| Crystal | Space group | Method | Volume per atom [Å³ per atom] | measured |
|---|---|---|---|---|
| Ti3NbIn2N2 | P3m1 | PBEsol | 14.3 | - |
| PrLiGe₂ | Pnma | r2SCAN | 21.1 | volume = 20.54 Å³/atom (200 K, diffraction) |
| YCa₂Se₃ | P-3m1 | r2SCAN | 25.1 | - |
| InMg₂AgTe₄ | I-42m | r2SCAN | 33.9 | - |
| V₃SrO₉ | C222₁ | r²SCAN+U | 17.0 | - |
| Ni₁₂Sc₂P₇ | P-6 | r2SCAN | 11.7 | volume = 12.20 Å³/atom (295 K, diffraction) |
| Ca(VO)2(PO4)2 | Fdd2 | r²SCAN+U | 11.1 | volume = 11.15 Å³/atom (293 K, diffraction) |
| Rh₂CoO₄ | Fd-3m | HSE06 | 10.9 | - |
| In2GeTe | I-42d | r2SCAN | 32.7 | - |
| RaSi₇P₁₀ | P1 | r2SCAN | 20.9 | - |
| K2SnAs2Se6 | P-3 | r²SCAN+rVV10 | 28.7 | - |
| Ca2FeAlO5 | Ima2 | r²SCAN+U | 12.0 | - |